## ordered WS₀.₅Se₁.₅, free-standing 2D crystal
PBEsol results
lattice constant a: 3.240 Å
lattice constant b: 5.607 Å
mean distance to the nearest neighbour: 2.461 Å
height between the outermost atoms: 3.400 Å

## K₂Ni₃SnF₁₂ [R3̄m]
PBE+U results
energy of formation: -2.64 eV/atom

## Fe₂MnPt₃Ni₂ [Cmmm]
SevenNet-0 (machine-learned potential) results
remark: without LO-TO splitting
top optical phonon: 219 cm-1

## PtCuAl [F4̄3m]
PBEsol results
lattice constant a: 5.690 Å
density: 10.30 g/cm³
mean distance to the nearest neighbour: 2.464 Å

## TiMoSSe₃ [P3m1]
PBE+D3(BJ) results
energy of formation: -0.89 eV/atom

## 4H-SiC [P63mc], started as P63mc
HSE06 results
calculated band gap: 3.13 eV
measured: band gap 3.26 eV (4H polytype)

## Ca₃Ga₂O₅Cl₂ [I4/mmm], +2% uniaxial strain along [110], other dimensions held
r²SCAN+rVV10 results
calculated band gap: 3.08 eV

## AgCu₂Co [P6̄m2]
PBEsol results
lowest optical phonon at the zone centre (negative if imaginary): 58.26 cm⁻¹

## SrCd3F8 [Pm-3m], at 6 GPa
PBEsol results
static permittivity: 7.0

## CdZnTe2 [P3m1], +0.75% biaxial strain in the (0001) plane
PBEsol+D3 results
calculated band gap: 1.07 eV

## ordered In₀.₅Ga₀.₅N [P4̄m2], +1.8% shear strain between [110] and [001]
PBEsol results
energy relative to the unstrained cell: 1.408 meV/atom
shear stress: 1.897 GPa

## NaBi2 [Fd-3m]
r2SCAN results
remark: doubtful
energy of formation: -0.14 eV/atom

## 1T-TiSe2 [P-3m1], at 2 GPa
SevenNet-0 (machine-learned potential) results
enthalpy relative to the P42/nmc structure: -216.7 meV/atom

## pyrochlore In₂Ge₂O₇, +1% biaxial strain in the (110) plane
MACE-MPA-0 (machine-learned potential) results
volume: 11.0 Å³/atom
measured: unstrained In2Ge2O7 (C2/m): volume 12.54 Å³/atom (diffraction)

## GaAs [P6₃mc], on the lattice of InAs
GFN1-xTB (tight binding) results
bulk modulus: 26 GPa
measured: unstrained GaAs (F-43m): bulk modulus 74.66 GPa (298 K, isothermal)

## Sr₂TiMoS₆ [I4/m]
PBE results
density: 3.985 g/cm³
mean distance to the nearest neighbour: 2.532 Å
lattice constant a: 6.542 Å
lattice constant c: 9.958 Å
mean distance from the Mo site to its 6 nearest neighbours: 2.422 Å